DFT results

HfZrNbGeO8 in Pm was studied in GGA-PBEsol, where its density equals 6.944 g/cc, its nearest-neighbor distance averaged over all atoms equals 1.981 Å, its a-axis length equals 5.358 Å, its cell parameter along the b axis equals 3.465 Å, its c-axis length equals 7.399 Å and its conventional unit cell angle β equals 101.4 °.
Within r²SCAN, GaAl5Sb6 in Pmm2 is found to have a density of 4.395 g/cc, a nearest-neighbor distance averaged over all atoms of 2.671 Å, an a-axis length of 4.368 Å, a cell parameter along the b axis of 13.11 Å, a c-axis length of 6.170 Å and an average bond length from Sb to its 4 closest atoms of 2.674 Å.
Within GGA-PBEsol, Sc4Pd3PtSb4 in P-43m is found to have a density of 7.855 g/cc, a nearest-neighbor distance averaged over all atoms of 2.721 Å, an a-axis length of 6.297 Å, an average bond length from Pd to its 8 closest atoms of 2.726 Å and an average bond length from Pt to its 8 closest atoms of 2.729 Å.
Within GGA-PBEsol, Ba4Cl3F5 in Pm is found to have a density of 4.512 g/cc, a nearest-neighbor distance averaged over all atoms of 2.682 Å, an a-axis length of 7.018 Å, a cell parameter along the b axis of 4.334 Å, a c-axis length of 9.088 Å and a conventional unit cell angle β of 91.71 °.
Ag2AlGaO2Se2 in Pm was studied in PBE+D3(BJ), where its density equals 6.185 g/cc, its nearest-neighbor distance averaged over all atoms equals 2.320 Å, its average bond length from Al to its 3 closest atoms equals 1.822 Å and its average bond length from Ga to its 3 closest atoms equals 1.943 Å.
ZrZn3 in P6_3/mmc was studied in GGA-PBEsol, where its density equals 7.595 g/cc, its nearest-neighbor distance averaged over all atoms equals 2.695 Å, its a-axis length equals 5.814 Å, its c-axis length equals 4.293 Å, its average bond length from Zr to its 12 closest atoms equals 2.848 Å and its average bond length from Zn to its 12 closest atoms equals 2.806 Å.
ordered Cu2Si0.5Ge0.5O4 in I-4m2 was studied in GGA-PBEsol, where its density equals 5.340 g/cc, its nearest-neighbor distance averaged over all atoms equals 1.791 Å, its a-axis length equals 5.514 Å and its average bond length from Si to its 4 closest atoms equals 1.662 Å.
ordered In0.5GaAl0.5AsN in Cm was studied in r²SCAN, where its density equals 5.460 g/cc, its nearest-neighbor distance averaged over all atoms equals 2.110 Å, its a-axis length equals 13.43 Å, its cell parameter along the b axis equals 3.692 Å, its c-axis length equals 6.334 Å and its conventional unit cell angle β equals 117.2 °.
Hf2TiSnO8 in P2 was studied in GGA-PBE, where its density equals 6.594 g/cc, its nearest-neighbor distance averaged over all atoms equals 2.020 Å, its a-axis length equals 5.589 Å, its cell parameter along the b axis equals 5.594 Å, its c-axis length equals 5.941 Å and its conventional unit cell angle β equals 117.9 °.
Within GGA-PBE, ordered Al0.5In0.5N in P-4m2 is found to have a density of 5.376 g/cc, a nearest-neighbor distance averaged over all atoms of 1.991 Å, an average bond length from In to its 4 closest atoms of 2.163 Å and an average bond length from Al to its 4 closest atoms of 1.934 Å.
ordered Cd0.5Mg0.5S0.75Te0.25 in Pm was studied in GGA-PBEsol, where its density equals 3.987 g/cc, its nearest-neighbor distance averaged over all atoms equals 2.500 Å, its a-axis length equals 6.808 Å, its cell parameter along the b axis equals 4.205 Å, its c-axis length equals 7.234 Å and its conventional unit cell angle β equals 90.08 °.
ordered InAlAs0.5P0.5Bi in Cmm2 was studied in GGA-PBEsol, where its density equals 5.784 g/cc, its nearest-neighbor distance averaged over all atoms equals 2.560 Å, its average bond length from As to its 4 closest atoms equals 2.597 Å and its average bond length from P to its 4 closest atoms equals 2.523 Å.
ordered InAs0.25P0.75 in P-43m was studied in GGA-PBE, where its density equals 4.787 g/cc, its nearest-neighbor distance averaged over all atoms equals 2.597 Å, its a-axis length equals 6.014 Å, its average bond length from P to its 4 closest atoms equals 2.590 Å and its average bond length from As to its 4 closest atoms equals 2.647 Å.
CaMgCr4O8 in F-43m was studied in GGA-PBEsol (remark: not the ground state), where its density equals 4.334 g/cc, its nearest-neighbor distance averaged over all atoms equals 1.997 Å, its a-axis length equals 8.497 Å, its average bond length from Mg to its 4 closest atoms equals 2.019 Å and its average bond length from Ca to its 4 closest atoms equals 2.129 Å.
Within GGA-PBEsol, Pt6TaGeSi in P-6 is found to have a density of 17.38 g/cc, a nearest-neighbor distance averaged over all atoms of 2.511 Å, an a-axis length of 6.945 Å, a c-axis length of 3.322 Å, an average bond length from Ge to its 3 closest atoms of 2.613 Å and an average bond length from Ta to its 3 closest atoms of 2.565 Å.
Within PBE+D3(BJ), Ga12Te9SeS2 in P31m is found to have a density of 5.242 g/cc, a nearest-neighbor distance averaged over all atoms of 2.526 Å, an a-axis length of 6.901 Å, a c-axis length of 16.35 Å, an average bond length from Se to its 3 closest atoms of 2.575 Å and an average bond length from S to its 3 closest atoms of 2.448 Å.
Within GGA-PBEsol, AlPb3 in Pm-3m is found to have a density of 9.763 g/cc, a nearest-neighbor distance averaged over all atoms of 3.391 Å, an a-axis length of 4.796 Å, an average bond length from Pb to its 12 closest atoms of 3.391 Å and an average bond length from Al to its 12 closest atoms of 3.391 Å.
Within GGA-PBEsol, Mo3Fe2CoB3 in Amm2 is found to have a density of 8.938 g/cc, a nearest-neighbor distance averaged over all atoms of 2.211 Å, an a-axis length of 3.120 Å, a cell parameter along the b axis of 10.09 Å, a c-axis length of 5.796 Å and an average bond length from Fe to its 12 closest atoms of 2.429 Å.
Al2B2PN3 in Fmm2 was studied in GGA-PBEsol, where its density equals 3.152 g/cc, its nearest-neighbor distance averaged over all atoms equals 1.744 Å, its a-axis length equals 5.960 Å, its cell parameter along the b axis equals 5.988 Å, its c-axis length equals 8.772 Å and its average bond length from N to its 4 closest atoms equals 1.802 Å.
Within GGA-PBEsol, C14 zirconium dialuminide is found to have a density of 4.632 g/cc, a nearest-neighbor distance averaged over all atoms of 2.755 Å, an a-axis length of 5.254 Å, a c-axis length of 8.709 Å and an average bond length from Al to its 6 closest atoms of 2.651 Å. Experiment gives it a density of 4.561 g/cm³ (X-ray density) and a = 5.282, c = 8.748 Å (Zn2Mg type).
Within GGA-PBE, ordered Sc0.25Al0.75N in P-43m is found to have a density of 3.252 g/cc, a nearest-neighbor distance averaged over all atoms of 1.946 Å, an a-axis length of 4.529 Å, an average bond length from Al to its 4 closest atoms of 1.930 Å and an average bond length from Sc to its 4 closest atoms of 2.063 Å.
Within GGA-PBEsol, NaGaTe2 in I4/mcm is found to have a density of 5.228 g/cc, a nearest-neighbor distance averaged over all atoms of 2.832 Å, an a-axis length of 8.093 Å, a c-axis length of 6.749 Å and an average bond length from Na to its 10 closest atoms of 3.411 Å. In experiments on NaGaTe2 (I4/mcm), a = 8.22 Å.
Ga6AsN5 in P31m was studied in GGA-PBEsol, where its density equals 6.073 g/cc, its nearest-neighbor distance averaged over all atoms equals 1.991 Å, its a-axis length equals 5.742 Å, its c-axis length equals 5.394 Å, its average bond length from N to its 4 closest atoms equals 1.978 Å and its average bond length from As to its 4 closest atoms equals 2.349 Å.
Bi2SeSCl2 in Pmc21 was studied in PBE+D3(BJ), where its density equals 6.254 g/cc, its nearest-neighbor distance averaged over all atoms equals 2.775 Å, its a-axis length equals 4.007 Å, its cell parameter along the b axis equals 10.50 Å, its c-axis length equals 7.574 Å and its average bond length from S to its 3 closest atoms equals 2.700 Å.
Within GGA-PBEsol, ordered Al0.5In0.5As0.5Sb0.5 in Pmm2 is found to have a density of 4.948 g/cc, a nearest-neighbor distance averaged over all atoms of 2.581 Å, an average bond length from In to its 4 closest atoms of 2.712 Å and an average bond length from Al to its 4 closest atoms of 2.579 Å.
Within GGA-PBEsol, Sc3In2GaN6 in P3m1 is found to have a density of 5.124 g/cc, a nearest-neighbor distance averaged over all atoms of 2.068 Å, an a-axis length of 3.504 Å, an average bond length from In to its 4 closest atoms of 2.149 Å and an average bond length from Ga to its 4 closest atoms of 2.041 Å.
Se5S4 in P1 was studied in PBE+D3(BJ), where its density equals 4.092 g/cc, its nearest-neighbor distance averaged over all atoms equals 2.264 Å, its a-axis length equals 6.312 Å, its cell parameter along the b axis equals 6.358 Å, its c-axis length equals 6.367 Å and its average bond length from Se to its 2 closest atoms equals 2.300 Å.
Ba2TiNbO6 in Fm-3m was studied in GGA-PBEsol, where its density equals 6.491 g/cc, its nearest-neighbor distance averaged over all atoms equals 2.180 Å, its a-axis length equals 8.059 Å and its average bond length from Ba to its 12 closest atoms equals 2.849 Å.
HfZrV2S8 in P1 was studied in GGA-PBEsol, where its density equals 4.985 g/cc, its nearest-neighbor distance averaged over all atoms equals 2.393 Å, its a-axis length equals 5.847 Å, its cell parameter along the b axis equals 5.849 Å, its c-axis length equals 6.120 Å and its average bond length from Hf to its 7 closest atoms equals 2.569 Å.
Ti5NiBPbSi in Pm was studied in GGA-PBEsol, where its density equals 6.780 g/cc, its nearest-neighbor distance averaged over all atoms equals 2.422 Å, its a-axis length equals 6.690 Å, its cell parameter along the b axis equals 3.389 Å, its c-axis length equals 6.703 Å and its conventional unit cell angle β equals 118.7 °.
Li2BiAsO6 in R3 was studied in GGA-PBE, where its density equals 5.669 g/cc, its nearest-neighbor distance averaged over all atoms equals 1.944 Å, its a-axis length equals 5.248 Å, its c-axis length equals 14.51 Å, its average bond length from As to its 6 closest atoms equals 1.886 Å and its average bond length from Bi to its 6 closest atoms equals 2.140 Å.
Within GGA-PBEsol, YGaSc3InN6 in Cm is found to have a density of 5.814 g/cc, a nearest-neighbor distance averaged over all atoms of 2.191 Å, an a-axis length of 16.41 Å, a cell parameter along the b axis of 3.199 Å, a c-axis length of 5.619 Å and a conventional unit cell angle β of 107.6 °.